DFT results

AgSc15O40Se8 (P1, no. 1) was studied in DFT (r2SCAN), where its net magnetic moment μ equals 0.00 Bohr magnetons per atom. Within DFT (r2SCAN), Zr4GeSi (P4/mcc, no. 124) is found to have an atomic volume of 19.7 Å^3/atom. SnAlInZnN4 (P21, no. 4) was studied in r²SCAN+rVV10, where its heat of formation equals -0.52 eV atom⁻¹. GaYNaSbO6 (Pc, no. 7) was studied in r²SCAN+rVV10, where its atomic volume equals 11.1 Å^3/atom. CaGe4O9 (C2) was studied in DFT (r2SCAN), where its heat of formation equals -2.04 eV atom⁻¹. The (110) facet of magnesium zinc oxide (Mg4Zn3O7) (I4/mmm, no. 139) was studied in DFT (r2SCAN), where its specific surface energy equals 0.97 J m⁻². Within RPBE, the (112) facet of ytterbium nickel rhodium arsenide (YbNiRhAs2) (P4/nmm, no. 129) is found to have a DFT-RPBE adsorption energy E_ads of O of 0.63 eV, an energy of adsorption of CO (GGA-RPBE) of -1.33 eV and a ΔE_O* − ΔE_CO* from RPBE of 1.96 eV. Within r²SCANh, Ti7CaBa31SiN32 (P1, no. 1) is found to have a heat of formation of -1.00 eV atom⁻¹. Within r²SCAN+rVV10, barium calcium copper silicide (Ba2CaCu2Si2) (Immm, no. 71) is found to have an atomic volume of 26.6 Å^3/atom. SnHPO3 (Cmce, no. 64) was studied in DFT (r2SCAN), where its atomic volume equals 16.1 Å^3/atom. In experiments on SnHPO3 (Cc), the volume is 14.62 Å³/atom (295 K, diffraction). Within DFT (r2SCAN), the Ba9As2Se6(001) surface (Cmcm, no. 63) is found to have a specific surface energy of 0.37 J m⁻². Within r²SCAN+D4, the (10-1) facet of titanium telluride (TiTe3) (P21/m, no. 11) is found to have a WF of 4.52 eV. Within HSE06+D3, tetragonal PbO is found to have a calculated Eg (direct) of 3.31 eV, a calculated electronic band gap Eg with SOC included of 1.71 eV, a ρ_calc of 9.70 g/cm^3 and an E_hull (compound itself excluded from the hull) of -173 meV per atom. As measured, it has a smallest direct gap of 2.84 eV (300 K, optical absorption), a band gap of 1.9 eV (litharge (α, tetragonal)) and a density of 9.34 g/cm³ (red, tetragonal (litharge), 303 K). Within r²SCAN+U, MnFeMoSb2(PO4)6 (R3) is found to have a heat of formation of -2.23 eV atom⁻¹. TlBO3 (Pnma, no. 62) was studied in r²SCAN+rVV10, where its ρ_calc equals 8.15 g/cm^3, its E_hull (compound itself excluded from the hull) equals 158 meV per atom and its cohesive energy Ec equals 5.04 eV atom⁻¹. Ta2FeCu3Cs6Se4S8 (Fddd, no. 70) was studied in DFT (r2SCAN), where its atomic volume equals 31.6 Å^3/atom. Within DFT (r2SCAN), magnesium zinc oxide (Mg3ZnO4) (P4/mmm, no. 123) is found to have an incompressibility of 173 GPa. Within DFT (r2SCAN), rubidium beryllium oxide (Rb2BeO2) (P21/c, no. 14) is found to have a heat of formation of -1.93 eV atom⁻¹. ZrO2 (P42/nmc) was studied in DFT (r2SCAN), where its incompressibility equals 188 GPa. Experimentally, ZrO2 (ZrO2 type, 7-coordinated, P21/c) has a bulk modulus of 210 GPa. Within r²SCAN+rVV10, Ba5Ti4O15 (C2/m, no. 12) is found to have a net magnetic moment μ of 0.00 Bohr magnetons per atom. Within DFT (r2SCAN), PtPbTeO6 (P-31c, no. 163) is found to have a net magnetic moment μ of 0.00 Bohr magnetons per atom. sodium tantalum nitride (NaTa2N3) (P-3m1, no. 164) was studied in DFT (r2SCAN), where its shear modulus G equals 109 GPa and its Young's modulus equals 270 GPa. The (10-10) surface of Hf2TaMoC4 (P63/mmc) was studied in the study of adsorption in HSE06+D4 (starting from r²SCAN's structures), where its H adsorption energy (HSE06+D4) equals -0.92 eV, its N adsorption energy (HSE06+D4) equals -1.20 eV and its ΔE_H* − ΔE_N* at the HSE06-D4 level equals 0.28 eV. Within DFT (r2SCAN), Ca3Sn2O7 (Pnma) is found to have a shear modulus G of 70 GPa and a Young's modulus of 181 GPa.